AM05+SOC gives TiHfS4 [P-6m2] a density of states within about 0.2 eV of the Fermi energy of 0.402 states/eV per atom.
Experimentally, BaSnO3 (Pm-3m) has a volume of 13.87 Å³/atom (diffraction). MACE-MPA-0 (machine-learned potential) gives cubic barium stannate a cell volume per atom of 14.6 Å³ per atom.
BEEF-vdW predicts that Y3ScCu4Si4 [C2/m] has a cell volume per atom of 18.1 Å³ per atom.
DFT-LDA predicts that Sc8Se7S5 [C2] (remark: doubtful: it includes the strain energy of another functional's geometry) has a formation energy per atom of -1.95 eV/atom.
HISS predicts that Nb2Ag [I4/mcm] (remark: doubtful: the average over energy may be far from the value at the Fermi level itself, and can even change the other way) has a density of states within about 0.2 eV of the Fermi energy of 0.847 states/eV per atom.
DFT (PBEsol) gives HfTiNbIn [P4mm] (remark: without LO-TO splitting) a highest phonon wavenumber at q = 0 (without LO–TO splitting) of 245 1/cm.
HSE06+D3 gives C3FN [P21/m] a computed minimum vertical band gap of 6.076 eV.
B3PW91 gives MgSnPAs [Cc] a computed energy gap of 1.93 eV.